Calculated properties

crystal; space group; system; functional; remark; mean atomic volume [Å3/atom]; observed
Sc4SeO2; R-3m; -; SevenNet-0 (machine-learned potential); doubtful: it relaxed to a cell whose proportions differ from the given one's by over 8%; 15.0; -
Pt2CoFe3; C2/m; -; EAM (force field); -; 12.2; -
Cs2Ba2PAs; P4mm; -; PBEsol; -; 42.5; -
La2Ru2CPb2; C2/m; at 1 GPa; r2SCAN; -; 22.8; -
C10H6Te2; P-1; -; rVV10; doubtful: the cell isn't fully relaxed; 12.6; volume 13.11 Å³/atom (298 K, diffraction)
HfTl2MgTe4; I-42m; -; r2SCAN; -; 34.2; -
ordered Ba0.5Sr0.5Co2P4; P4/mmm; -; LDA; -; 16.2; -
Zn4Mg2SeTe5; P3m1; -; vdW-DF-C09; -; 29.5; -